Simulation summary

gillespite I (BaFeSi4O10) / PBE+D3, Reuss's bound, as under hydrostatic pressure (remark: D3 may have made this false) / compression modulus 80 GPa; vs experimental value: bulk modulus 62 GPa (gillespite I (tetragonal), single crystal, isothermal, static compression)
CsCl-type YMg / DFT (r2SCAN) / cell parameter a 3.815 angstrom; vs experimental value: a = 3.796 Å (experiment quoted from Pearson's Handbook)
AlB2-type CrB2 in P6/mmm / optB88-vdW / G_iso 182 GPa / aggregate Young's modulus 440 GPa / isotropic Poisson's ratio 0.206 / second-order elastic constant C11 598 GPa / second-order elastic constant C12 132 GPa / second-order elastic constant C13 97.8 GPa; vs experimental value: shear modulus 175 GPa (single crystal, 300 K, rectangular parallelepiped resonance), Young's modulus 540 GPa, Poisson's ratio 0.206 (single crystal, 300 K, rectangular parallelepiped resonance), C11 583.7 GPa (single crystal, 300 K, rectangular parallelepiped resonance), C12 117.3 GPa (single crystal, 300 K, rectangular parallelepiped resonance), C13 119.7 GPa (single crystal, 300 K, rectangular parallelepiped resonance)
Li2In2SiSe6 in Cc, no. 9 / BLYP / cell parameter a 13.205 angstrom / cell parameter along the b axis 7.711 angstrom / c 13.151 angstrom / beta 109.70 degrees; vs experimental value: a = 12.621, b = 7.379, c = 12.58 Å (single crystal, 296 K, single-crystal diffraction, on the paper's own axes)
scheelite-type SrMoO4 in I41/a / r2SCAN0 (remark: without LO-TO splitting) / highest-frequency Γ mode without LO–TO splitting 952 cm⁻¹; vs experimental value: highest zone-centre phonon 888 cm⁻¹ (spontaneous Raman)
Li2In2GeSe6 in Cc, no. 9 / DFT (r2SCAN) / heat of formation -0.84 eV per atom
LaAl in Cmcm, no. 63 / LAK / heat of formation -0.43 eV per atom
YbTe in Fm-3m / r2SCAN, corrected for spin-orbit coupling / calculated band gap 0.00 eV; vs experimental value: band gap 1.7 eV (lower end of a quoted experimental range)
body-centered cubic Ag3PO4 / r2SCAN0 / heat of formation -1.30 eV per atom; vs experimental value: formation enthalpy -990 kJ/mol (cubic, 298 K)
chalcopyrite ZnGeP2 / vdW-DF2 (remark: without LO-TO splitting) / highest-frequency Γ mode without LO–TO splitting 341 cm⁻¹; vs experimental value: highest zone-centre phonon 399 cm⁻¹ (optical phonon spectroscopy)
MoSi2-type Hf2Cu in I4/mmm / DFT (r2SCAN) / heat of formation -0.16 eV per atom
β-LiAl in Fd-3m / rVV10 / mean atomic volume 16.0 Å^3/atom
AgAsSe2 in R-3m, no. 166 / DFT (r2SCAN) / mean atomic volume 21.4 Å^3/atom; vs experimental value: volume 22.54 Å³/atom (diffraction)
cyanospinel K2Zn(CN)4 / rVV10 / compression modulus 21 GPa
L12 ScRh3 / DFT (PBE) / heat of formation -0.60 eV per atom; vs experimental value: formation enthalpy -207 kJ/mol (give or take 0.015, by direct synthesis calorimetry)
NdFeO3 perovskite / DFT (r2SCAN) / mean atomic volume 11.8 Å^3/atom; vs experimental value: volume 11.82 Å³/atom (293 K, diffraction)
auricupride (Cu3Au) / r2SCAN0 / compression modulus 147 GPa; vs experimental value: bulk modulus 152 GPa
MoOCl2 in C2/m, no. 12 / PBE+U / heat of formation -1.46 eV per atom; vs experimental value: formation enthalpy -126 kcal/mol (298 K)
tetragonal AgInSe2 / optB88-vdW / cell parameter a 6.191 angstrom / c 11.985 angstrom; vs experimental value: a = 6.102, c = 11.69 Å (chalcopyrite, 298 K)
YNiAl2 in Cmcm / LAK / heat of formation -0.63 eV per atom
CaSiN2 in Pbca, on the r2SCAN structure / DD-RSH-CAM / calculated band gap 5.46 eV; vs experimental value: optical gap 4.5 eV (at an unstated temperature, by diffuse reflectance)
2H-MoSe2 in P63/mmc / B3LYP (remark: it relaxed far from the starting structure) / calculated band gap 2.15 eV; vs experimental value: band gap 1.1 eV (n-type)
Ba2YInSe5 in Cmc21, no. 36, on the r2SCAN+rVV10 structure / G0W0 and the Wannier-Mott model, for the lowest exciton, which may be dark or indirect (remark: with the binding by the Wannier–Mott model) / calculated opt. band gap 2.46 eV; vs experimental value: band gap 2.31 eV (powder, diffuse reflectance)
K2Au2SnS4 in P-1, no. 2 / HSEsol / mean atomic volume 27.0 Å^3/atom; vs experimental value: volume 26.85 Å³/atom (diffraction)